DFT results

compound	symmetry	case	experiment	method	remark	result
Ge2Si11C	Imm2	at 3 GPa	-	r2SCAN	-	maximum distance from Ge to its first-shell neighbors 2.341 Å; relative change in volume ΔV/V0 -2.771 %
tetragonal Ce2Ir3PdSi4	P-4m2	under an applied pressure of 10 GPa	-	r2SCAN	doubtful	average volume per atom 16.4 A^3/atom
trigonal AsGa6NP4	P3m1	-	-	LDA	doubtful: it includes the strain energy of another functional's geometry	E_form -0.32 eV per atom
monoclinic CF2OS	P2_1/c	-1.5% equibiaxial strain in (010)	-	r2SCAN+rVV10	-	calculated smallest direct gap 3.578 eV
Mg2ZrRh4Ge	P4/mmm	-	-	MACE-MPA-0 (machine-learned potential)	-	lowest ω_opt(Γ) (< 0 if imaginary) 110.5 cm^-1
cubic AlFe4U	F-43m	-	-	PBEsol	doubtful	lowest ω_opt(Γ) (< 0 if imaginary) -59.32 cm^-1
triclinic C9H9ClN2O2	P-1	+1.6% equibiaxial strain in (001)	-	HSE06+D3(BJ)	-	calculated E_gap 3.47 eV
trigonal CdS	P3m1	-	CdS (P63mc): band gap 2.42 eV	HISS+SOC	-	calculated smallest direct gap 2.571 eV